First-principles data

formula, space group, method, result, experiment
zincblende GaAs, F-43m, HSE06, calculated minimum direct band gap 1.36 eV, "band gap 1.42 eV (300 K, bulk)"
wurtzite GaN, P63mc, HSE06, calculated minimum direct band gap 3.16 eV; calculated E_g (with SOC) 3.16 eV, "band gap 3.4 eV (2H), band gap 3.4 eV (wurtzite, optical)"
Ga1 H1 Si1 Sr1, P3m1, HSE06, calculated minimum direct band gap 1.72 eV, -
Ba1 Ga1 H1 Si1, P3m1, r²SCAN, calculated minimum direct band gap 1.28 eV, -